Computed values

AgFeI4 (space group I-4), Se substituting for I, 5% Se / r²SCANh (remark: not the ground state; doubtful) / computed widest gap in the density of states around EF: 0.679 eV / computed gap between the highest occupied and lowest unoccupied levels: 0.679 eV
PtIrBaO6 (space group P312), neutral Pt self-interstitial (Pt_i), periodic cell with 27 atoms / B3LYP (remark: doubtful) / computed widest gap in the density of states around EF: 0.758 eV
orthorhombic ZnCu2SiSe4, In-for-Cu substitution (InCu), 1 out of 8 / HSE06 hybrid DFT / computed widest gap in the density of states around EF: 1.263 eV / computed gap between the highest occupied and lowest unoccupied levels: 1.263 eV; vs experiment: ZnCu2SiSe4 (Pmn21): band gap = 2.35 eV (roughly, a direct gap, at room temperature, by electrolyte electroreflectance, on a single crystal)
AgSbS2 (space group Pnma), P-for-Sb substitution (PSb), 1 out of 8 / r2SCAN meta-GGA / computed widest gap in the density of states around EF: 1.441 eV / computed gap between the highest occupied and lowest unoccupied levels: 1.441 eV; vs experiment: undoped AgSbS2 (miargyrite, monoclinic, Cc): band gap = 1.72 eV (powder, diffuse reflectance spectroscopy)
RuLaSbO6 (space group P312), Cr-for-Ru substitution (CrRu), 1 out of 6 / HSE12 / computed widest gap in the density of states around EF: 1.041 eV / computed gap between the highest occupied and lowest unoccupied levels: 0.000 eV / total magnetic moment per cell: 14 μB / maximum site-projected spin moment: 2.630 μB
Na2MnSnSe4 (space group P-4), neutral Na vacancy (site 1 of 2), 32-atom cell / HSE06 hybrid DFT / computed widest gap in the density of states around EF: 1.870 eV / computed gap between the highest occupied and lowest unoccupied levels: 0.000 eV / total magnetic moment per cell: 1 μB / maximum site-projected spin moment: 4.534 μB
InSiTe3 (space group P-31m), Lu-for-In substitution (LuIn), 1 out of 6 / HSE06+D3(BJ) / computed widest gap in the density of states around EF: 0.874 eV / computed gap between the highest occupied and lowest unoccupied levels: 0.874 eV
NbLa3O7 (space group Cmcm), Ir-for-Nb substitution (IrNb), 1 out of 4 / HSE06 hybrid DFT / computed widest gap in the density of states around EF: 1.606 eV / computed gap between the highest occupied and lowest unoccupied levels: 1.297 eV / total magnetic moment per cell: 2 μB / maximum site-projected spin moment: 1.074 μB; vs experiment: undoped NbLa3O7 (phase not stated): band gap = 3.9 eV (powder)
Al2BaO4 (space group P6322), Pb-for-Al substitution (PbAl), 8.33% Pb doping / HSE06 hybrid DFT / computed widest gap in the density of states around EF: 2.374 eV / computed gap between the highest occupied and lowest unoccupied levels: 1.550 eV / total magnetic moment per cell: 1 μB / maximum site-projected spin moment: 0.194 μB; vs experiment: Al2BaO4 (P63): optical gap = 6.5 eV (roughly, at 10 K, by ultraviolet excitation spectroscopy, on a powder)
Zn6Sr8SF27 (space group P-6) / M08-HX (remark: doubtful) / computed widest gap in the density of states around EF: 5.738 eV
wolframite-type VInO4, Sb-for-In substitution (Sb_In), 1 out of 4 / HSE06 hybrid DFT / computed widest gap in the density of states around EF: 1.577 eV / computed gap between the highest occupied and lowest unoccupied levels: 1.577 eV
NiF2 (space group Cmmm), Cu-for-Ni substitution (CuNi), 1 out of 8 / HSE06 hybrid DFT (remark: doubtful) / computed widest gap in the density of states around EF: 3.901 eV; vs experiment: undoped NiF2 (P42/mnm): band gap = 9.0 eV
Al6C3N2 (space group R-3m), Ga substituting for Al (next to 3 C), 1 in 24 / r²SCANh / computed widest gap in the density of states around EF: 0.383 eV / computed gap between the highest occupied and lowest unoccupied levels: 0.383 eV
Sr2Ca2SbBiO (space group I4mm), P-for-Bi substitution (PBi), 1 out of 5 / RS-DDH / computed widest gap in the density of states around EF: 1.475 eV / computed gap between the highest occupied and lowest unoccupied levels: 1.475 eV
IrPTe (space group Pbca) / HSE06 hybrid DFT / computed widest gap in the density of states around EF: 1.579 eV / computed gap between the highest occupied and lowest unoccupied levels: 1.579 eV
Cd3ZnSe4 (space group P-43m), neutral Se vacancy (VSe), periodic cell with 32 atoms / DFT-LDA / computed widest gap in the density of states around EF: 1.206 eV / computed gap between the highest occupied and lowest unoccupied levels: 1.206 eV
PbTiO3 (space group P21/m), neutral O vacancy (1-fold site), 30-atom cell / TPSSh / computed widest gap in the density of states around EF: 1.917 eV / computed gap between the highest occupied and lowest unoccupied levels: 1.455 eV
Al2Ga2P3Sb (space group Amm2) / r²SCANh / computed widest gap in the density of states around EF: 0.982 eV / computed gap between the highest occupied and lowest unoccupied levels: 0.982 eV
Cd3SSe2 (space group P31m) / HSE06 hybrid DFT / computed widest gap in the density of states around EF: 1.702 eV / computed gap between the highest occupied and lowest unoccupied levels: 1.702 eV
Ga2In2S3Te (space group Pm), neutral Te on the In site (TeIn) (6-fold site), periodic cell with 32 atoms / DFT-LDA (remark: doubtful: it relaxed to a cell whose proportions differ from the given one's by over 8%) / computed widest gap in the density of states around EF: 0.243 eV / computed gap between the highest occupied and lowest unoccupied levels: 0.000 eV
langasite-type Fe3Sr3Si2SbO14, Mn-for-Fe substitution (MnFe), 1 out of 6 / BEEF-vdW (remark: not the ground state; doubtful) / computed widest gap in the density of states around EF: 0.768 eV
ilmenite-type CuVO3 (space group R-3), Ag substituting for V, 1 in 8 / DD-PBE0 / computed widest gap in the density of states around EF: 0.396 eV / computed gap between the highest occupied and lowest unoccupied levels: 0.000 eV / total magnetic moment per cell: 4 μB / maximum site-projected spin moment: 0.459 μB
CuSr2O2At (space group R-3m), Cd-for-Cu substitution (CdCu), 1 out of 4 / r2SCAN meta-GGA / computed widest gap in the density of states around EF: 1.524 eV / computed gap between the highest occupied and lowest unoccupied levels: 0.049 eV
Al6As5Sb (space group Pm), neutral Sb on the As site (SbAs) (site 5 of 5), periodic cell with 24 atoms / r²SCAN+D3(BJ) / computed widest gap in the density of states around EF: 1.116 eV / computed gap between the highest occupied and lowest unoccupied levels: 1.116 eV
PdK2F6 (space group P-3m1) / r2SCAN meta-GGA / computed widest gap in the density of states around EF: 2.614 eV / computed gap between the highest occupied and lowest unoccupied levels: 2.614 eV
Sr6SeTe5 (space group C2/m), Bi-for-Te substitution (BiTe) (site 1 of 3), 1 out of 15 / GW (G0W0 from r²SCAN) / computed widest gap in the density of states around EF: 1.112 eV / computed gap between the highest occupied and lowest unoccupied levels: 1.015 eV
AlBN2 (space group R3m), neutral B on the Al site (BAl), periodic cell with 52 atoms / RS-DDH / computed widest gap in the density of states around EF: 4.913 eV / computed gap between the highest occupied and lowest unoccupied levels: 4.913 eV
Al2BAs3 (space group Imm2), neutral B self-interstitial (B_i), periodic cell with 30 atoms / AM05 / computed widest gap in the density of states around EF: 0.471 eV / computed gap between the highest occupied and lowest unoccupied levels: 0.000 eV
ZrHf3Sr4O12 (space group P-1), P-for-O substitution (PO) (site 6 of 6), 1 out of 24 / r2SCAN meta-GGA / computed widest gap in the density of states around EF: 2.120 eV / computed gap between the highest occupied and lowest unoccupied levels: 0.877 eV
YSc4Al3N8 (space group R3m), As substituting for N (site 7 of 8), 3.12% As / mBEEF / computed widest gap in the density of states around EF: 0.495 eV / computed gap between the highest occupied and lowest unoccupied levels: 0.495 eV
Ra2YOsO6 (space group Fm-3m), K substituting for Ra, 1 in 8 / HSE06 hybrid DFT (remark: not the ground state) / computed widest gap in the density of states around EF: 1.328 eV / computed gap between the highest occupied and lowest unoccupied levels: 0.000 eV / total magnetic moment per cell: 11 μB / maximum site-projected spin moment: 2.006 μB
AuAgS4 (space group P2/c), Se substituting for S (site 1 of 2), 1 in 16 / r2SCAN meta-GGA / computed widest gap in the density of states around EF: 0.514 eV / computed gap between the highest occupied and lowest unoccupied levels: 0.514 eV